Simulation summary

Compound; Symmetry; Case; Functional; Remark; Volume [Å³ per atom]; measured
Ru5Rh3; Im-3m; -; SevenNet-l3i5 (machine-learned potential); -; 14.0; -
TaNbO5; Pmn2_1; +3% uniaxial deformation along [001]; PET-MAD-S 1.6 (machine-learned potential); -; 14.0; -
Mo2S3Se; P2_1/m; biaxially strained by -1.2% in the (001) plane; r2SCAN+D3(BJ); -; 18.2; -
Mo2SSe2Te; P3m1; biaxially strained by +1.6% in the (0001) plane; PBE+D3(BJ); -; 20.6; -
InAgO; Cmme; -; DFT (PBE); doubtful: it relaxed to a cell whose proportions differ from the given one's by over 8%; 19.8; -
TiMoCo4; F-43m; -; DFT (PBE); -; 12.1; -
Li2La2Cr3O10; Immm; -; PBE+U; -; 11.2; -
dolomite-type SrB2SnO6; -; biaxially strained by +2% in the (0001) plane; PET-MAD-S 1.6 (machine-learned potential); -; 12.1; unstrained SrB2SnO6 (R-3): volume 11.82 Å³/atom (diffraction)
Sn2S3Se; Cm; Cm chemical order, 42% hetero-pairs; r2SCAN+rVV10; -; 23.9; -
PbWO5; I4mm; -; DFT (PBEsol); -; 20.1; -
Al2TaNbO8; Imm2; -; PET-OMat-S (machine-learned potential); -; 10.7; -
La2Ni5Cu5; Amm2; biaxially strained by -4.5% in the (001) plane; PET-OMat-S (machine-learned potential); -; 14.2; -